Simulation summary

Formula  Symmetry  Functional  Remark  Atomic volume [Å^3/atom]  lab value
SScSe  P-1, no. 2  SevenNet-0 (machine-learned potential)  -  21.6  -
Hf4Co2SnSb  P-1  r2SCAN  -  19.3  -
Ba3Pt3Sr  R-3, no. 148  r2SCAN  -  34.0  -
O3SrTc  C2/m, no. 12  r2SCAN+rVV10  -  14.8  -
CSc3Zn  Cmcm, no. 63  HSE06  -  18.3  -
IrTa  I4_1/amd, no. 141  LDA  -  15.4  IrTa (Pmma): volume 15.47 Å³/atom (diffraction)
ordered InAs0.2P0.6Sb0.2  P1, no. 1  MACE-MPA-0 (machine-learned potential)  -  28.7  -
Pt8AgAu  P2/m  PBEsol  -  15.3  -
ordered In0.1Ga0.5Al0.4P0.6Sb0.4  Cm, no. 8  r2SCAN  -  24.2  -
Ca2Sb2Sn  C2/m, no. 12  PBEsol  -  28.6  -
KS2Tm  R-3m, no. 166  PET-OMat-S (machine-learned potential)  -  25.5  volume 24.92 Å³/atom (293 K, diffraction)
IrLi4O4  I4/m, no. 87  r2SCAN  not the ground state  10.4  -